r²SCAN predicts that Zr2IrAu3 (Amm2) has a calculated density of 14.65 g/cc, a formation energy with respect to competing phases of -14 meV/atom and a DOS(EF) of 0.31 per eV per atom.
r²SCAN predicts that a (10-11)-oriented surface of copper antimonide (CuSb) (P63/mmc) has a workfunction of 4.44 eV.
r2SCAN+rVV10 predicts that the Ca4GeSe5 (001) surface (P21/m) has an ionisation energy of 5.26 eV.
r2SCAN+rVV10 gives the (010) surface of K2NaGaAs2 (Ibam) a semilocal ionization energy of 2.30 eV and a χ (semilocal DFT) of 0.70 eV.
r2SCAN+rVV10 predicts that B2F2H8Hf (I-4) has a magnetic moment per atom of 0.00 μ_B/atom.
r²SCAN predicts that L21 GaIr2Mn has a magnetic moment per atom of 0.00 μ_B/atom.
r2SCAN+rVV10 gives ordered In0.5Al0.5P (I-42d) a heat of formation of -0.54 eV/atom.
r²SCAN predicts that copper(II) metaarsenite (P42/mbc) has a magnetic moment per atom of 0.14 μ_B/atom. In the lab, it shows a net moment of 0.15 μB/atom (at 1.85 K, by SQUID magnetometry, on randomly oriented crystals).
r²SCAN predicts that cadmium indium tin oxide (Cd5In2Sn5O18) (P21/m) has a heat of formation of -1.65 eV/atom.
r2SCAN+rVV10 gives a (001)-oriented surface of cesium zirconium nitride (Cs4Zr9N12) (P-1) a workfunction of 1.93 eV.
r2SCAN+rVV10 gives Cu2Cd3Zn4GeS10 (Pmm2) a modulus of rigidity of 27 GPa and an E-modulus of 73 GPa.
r2SCAN+rVV10 predicts that the (105) surface of Y2NiSb2 (I-42d) (no spin) has a workfunction of 3.85 eV.
r2SCAN+rVV10 gives K3CuTe2 (R-3c) a modulus of rigidity of 5 GPa and an E-modulus of 14 GPa.
r2SCAN+rVV10 predicts that InO8Te2V (P21/c) has a modulus of rigidity of 33 GPa and an E-modulus of 81 GPa.
GGA-PBEsol predicts that PdPtTlIn (Cmcm) has a calculated density of 13.75 g/cc, a formation energy with respect to competing phases of 83 meV/atom and a DOS(EF) of 0.32 per eV per atom.
HSE gives sodium tetrahydroborate (P42/nmc) a calculated smallest valence-to-conduction band separation at the same k-point of 7.64 eV.
HSE gives tantalum dioxyfluoride (R32) a calculated smallest valence-to-conduction band separation at the same k-point of 4.98 eV. In experiments on TaO2F (Pm-3m), the optical gap is 4.1 eV (powder, diffuse reflectance).
derived from HSE06, and from the study of doping limits (r2SCAN, against HSE06's band edges) predicts that Zn4AsS2Cl (I-4) has an energy difference between the n-type and p-type doping limits of 0.35 eV.
r²SCAN gives platinum digermanide (Fm-3m) a heat of formation of -0.27 eV/atom.
r2SCAN+rVV10 gives silicon ditelluride (I-42d) a magnetic moment per atom of 0.00 μ_B/atom.
r2SCAN+U predicts that copper mercury tungsten oxide (Cu7HgW8O32) (C2) has a modulus of rigidity of 33 GPa and an E-modulus of 91 GPa.
r2SCANh predicts that Cs2CrO4 (Pnma) has a V/N of 21.2 A^3/atom. Experiment gives it a volume of 20.71 Å³/atom (diffraction).
HSE gives magnesium bromide (Mg7Br12) (R-3) a calculated smallest valence-to-conduction band separation at the same k-point of 2.75 eV.
r²SCAN gives nickel indium sulfide (Ni3In2S2) (R-3m) a V/N of 16.1 A^3/atom.
r2SCAN+rVV10 predicts that the CsN3O3Pa2Th (001) surface (C2/m) (remark: may be polar) has an E_surf of 0.83 J/m^2.
r2SCAN+rVV10 predicts that Ti3V2As3 (P63/mcm) has a calculated density of 6.59 g/cc, a formation energy with respect to competing phases of 107 meV/atom, a crystal binding energy relative to isolated atoms of 5.06 eV/atom and a DOS(EF) of 0.68 per eV per atom.
r²SCAN gives a (021)-oriented surface of lanthanum bismuth aluminum oxide (LaBiAl2O6) (Cmc21) an E_surf of 1.19 J/m^2.
r²SCAN predicts that A15 PtV3 has a calculated density of 10.48 g/cc, a formation energy with respect to competing phases of -22 meV/atom, a crystal binding energy relative to isolated atoms of 5.42 eV/atom and a DOS(EF) of 1.03 per eV per atom.
r²SCAN predicts that CO2Sc3 (C2/m) has a bulk modulus of 179 GPa.
r²SCAN gives a H interstitial (H(i)) in iron nickel gallium antimonide (FeNi15Ga2Sb2) (R-3m) an interstitial hydrogen binding energy of 0.34 eV, an excess volume of the cell with one added H atom over the pristine cell of 1.7 Å3, a change in total magnetization of the cell upon insertion of one H atom of -1.04 μ_B and a net moment loss −ΔM on addition of one H atom of 1.04 μ_B.
r²SCAN gives the Ti-Mn-Co-Sn compound Ti4Mn2CoSn (R-3m) a calculated Eg of 0.00 eV.
a learned potential, on a structure that the potential relaxed and DFT didn't gives B16Bi8Fe7LaO48 (P-1) a V_MLIP (MLIP-relaxed geometry, not DFT-relaxed) of 10.90 A^3/atom, a ΔEf with both energy and relaxation from an ML potential instead of DFT of -2.165 eV/atom and a ML-potential decomposition energy (negative if stable, structure relaxed by the potential and not by DFT) of 37 meV/atom.